Crystal	Space group	System	Theory	Remark	Result	experimental value
AgKSe	P4/nmm, No. 129	neutral K vacancy (V_{K}), 24-atom supercell	HSE06	-	theoretical widest gap near the Fermi level 1.433 eV; theoretical gap between filled and empty levels 0.000 eV	-
Ga3In3Sc2N8	P3m1, No. 156	Ga-site Si (Si_{Ga}) (site 1 of 3), site fraction 1/12	optB88-vdW	-	theoretical widest gap near the Fermi level 0.645 eV; theoretical gap between filled and empty levels 0.000 eV	-
CrOF3	P41, No. 76	neutral F vacancy (V_{F}) (site 2 of 3), 40-atom supercell	DD-RSH-CAM	-	theoretical widest gap near the Fermi level 5.744 eV; theoretical gap between filled and empty levels 5.744 eV; net spin moment of the cell 9 μB; largest spin moment on one atom 2.072 μB	-
SrLa2SnO6	R3	Ce substituting for La (site 2 of 2), 1 in 8	PBEsol	-	theoretical widest gap near the Fermi level 3.369 eV; theoretical gap between filled and empty levels 0.000 eV	-
ZrAg2Cs2S3Se	P1, No. 1	-	HSE06	-	theoretical widest gap near the Fermi level 2.988 eV; theoretical gap between filled and empty levels 2.988 eV	-
Cu2O	Pn-3m, No. 224	Cu-site Sb (Sb_{Cu}), site fraction 1/16	HSE06	-	theoretical widest gap near the Fermi level 0.310 eV; theoretical gap between filled and empty levels 0.310 eV; largest spin moment on one atom 0.281 μB	undoped Cu2O (Pn-3m): band gap 2.2 eV (direct)
AlSc3O6	Cmc21, No. 36	O-site S (S_{O}) (site 2 of 4), 8.33% S doping	DD-r2SCANH	-	theoretical widest gap near the Fermi level 6.176 eV; theoretical gap between filled and empty levels 6.176 eV	-
Cd3Zn3S2Se4	P3m1	neutral S vacancy (next to 4 Cd), 48-atom cell	HSE06	-	theoretical widest gap near the Fermi level 1.853 eV; theoretical gap between filled and empty levels 1.853 eV	-
enargite (Cu3AsS4)	-	As-site Ir (Ir_{As}), site fraction 1/4	r2SCANh+SOC	-	theoretical widest gap near the Fermi level 0.827 eV; theoretical gap between filled and empty levels 0.827 eV	undoped Cu3AsS4 (Pmn21): band gap 1.24 eV
GeO2	I-4	-	r2SCAN	-	theoretical widest gap near the Fermi level 4.514 eV; theoretical gap between filled and empty levels 4.514 eV	GeO2 (rutile, P42/mnm): optical gap 5.35 eV (direct-allowed transition)
ZnBa2O2Cl2	C2/m, No. 12	neutral O vacancy (V_{O}), 28-atom supercell	HSE06	-	theoretical widest gap near the Fermi level 3.199 eV; theoretical gap between filled and empty levels 3.199 eV	-
Mo2W2S7Te	Pm, No. 6	-	optB88-vdW	-	theoretical widest gap near the Fermi level 0.726 eV; theoretical gap between filled and empty levels 0.726 eV	-
Al3AsSb2	I-4m2, No. 119	neutral Sb vacancy (V_{Sb}), 54-atom supercell	mBEEF	-	theoretical widest gap near the Fermi level 0.217 eV; theoretical gap between filled and empty levels 0.000 eV	-
rhombohedral As2Te3	-	Te-site Co (Co_{Te}) (3-fold site), site fraction 1/21	optB88-vdW	-	theoretical widest gap near the Fermi level 0.228 eV; theoretical gap between filled and empty levels 0.000 eV	undoped As2Te3 (monoclinic, C2/m): band gap 1.0 eV (0 K)
LiK5Sb2	R-3m, No. 166	Li-site Cd (Cd_{Li}), site fraction 1/4	HSE12	-	theoretical widest gap near the Fermi level 0.913 eV; largest spin moment on one atom 0.029 μB	-
KTaO3	Pm-3m	-	LDA	-	theoretical widest gap near the Fermi level 2.027 eV; theoretical gap between filled and empty levels 2.027 eV	band gap 3.5 eV (perovskite, approximate)
chalcopyrite MgSiAs2	I-42d	Sn substituting for As, 5% Sn	B3LYP	-	theoretical widest gap near the Fermi level 1.101 eV; theoretical gap between filled and empty levels 1.101 eV; net spin moment of the cell 1 μB; largest spin moment on one atom 0.216 μB	undoped MgSiAs2 (I-42d): band gap 1.83 eV
In2Zn3Se6	P3m1, No. 156	neutral interstitial Cu (Cu_{i}), 33-atom supercell	PBE0	-	theoretical widest gap near the Fermi level 0.794 eV; theoretical gap between filled and empty levels 0.000 eV	-
PbMgSSe	P-6m2, No. 187	Mg-site Al (Al_{Mg}), 12.5% Al-doped, at a (0001) biaxial strain of +1.6% (ordered structure's axes)	PBEsol	-	theoretical widest gap near the Fermi level 0.474 eV; theoretical gap between filled and empty levels 0.000 eV	-
Al2LuLaO6	Imm2, No. 44	neutral Lu vacancy (V_{Lu}), 40-atom supercell	HSE06	-	theoretical widest gap near the Fermi level 5.112 eV; theoretical gap between filled and empty levels 0.483 eV; net spin moment of the cell 3 μB; largest spin moment on one atom 0.590 μB	-
Al2InNAs2	I-4m2, No. 119	-	CAM-B3LYP	-	theoretical widest gap near the Fermi level 2.826 eV; theoretical gap between filled and empty levels 2.826 eV	-
MnRbFrF6	F-43m, No. 216	-	HSE06	-	theoretical widest gap near the Fermi level 5.397 eV; theoretical gap between filled and empty levels 5.397 eV; largest spin moment on one atom 2.674 μB	-
AlIn7As8	Pmm2, No. 25	neutral Al-on-In antisite defect (Al_{In}) (site 2 of 5), 32-atom supercell	revPBE0	-	theoretical widest gap near the Fermi level 1.258 eV; theoretical gap between filled and empty levels 1.258 eV	-
NbCu2KSe4	Pm, No. 6	Cu-site Ni (Ni_{Cu}) (site 2 of 2), site fraction 1/8	HSE06	-	theoretical widest gap near the Fermi level 2.365 eV; theoretical gap between filled and empty levels 2.365 eV; net spin moment of the cell 1 μB; largest spin moment on one atom 0.967 μB	-
HgAg2GeTe4	I-4, No. 82	-	HSE06	-	theoretical widest gap near the Fermi level 0.520 eV; theoretical gap between filled and empty levels 0.520 eV	-
In2CdO4	I41/amd, No. 141	Cd-site Se (Se_{Cd}), site fraction 1/4	DD-r2SCANH	doubtful	theoretical widest gap near the Fermi level 1.797 eV	-
Cd3Mg3S4Te2	P3m1, No. 156	-	HSE06	-	theoretical widest gap near the Fermi level 0.875 eV; theoretical gap between filled and empty levels 0.875 eV	-
Ga8N7P	Cm, No. 8	neutral Ga vacancy (V_{Ga}) (site 4 of 6), 32-atom supercell	vdW-DF2	-	theoretical widest gap near the Fermi level 0.352 eV; theoretical gap between filled and empty levels 0.000 eV	-
Sn3PbS4	Pm, No. 6	neutral Sn vacancy (V_{Sn}) (site 1 of 3), 32-atom supercell	MS1	-	theoretical widest gap near the Fermi level 0.827 eV; theoretical gap between filled and empty levels 0.000 eV	-
Cs2TeO2F4	C2/m	neutral Cs vacancy, 36-atom cell	HSE06	-	theoretical widest gap near the Fermi level 4.668 eV; theoretical gap between filled and empty levels 0.105 eV; net spin moment of the cell 1 μB; largest spin moment on one atom 0.303 μB	-
K2TlInO4	P2/m	-	TM	-	theoretical widest gap near the Fermi level 1.324 eV; theoretical gap between filled and empty levels 1.324 eV	-
rhombohedral AlBiO3	R3c, No. 161	Al-site vanadium, 12.5% V doping	B3PW91	doubtful: the run may have ended in a false, metastable or unconverged electronic or spin state	theoretical widest gap near the Fermi level 1.368 eV; theoretical gap between filled and empty levels 0.000 eV	-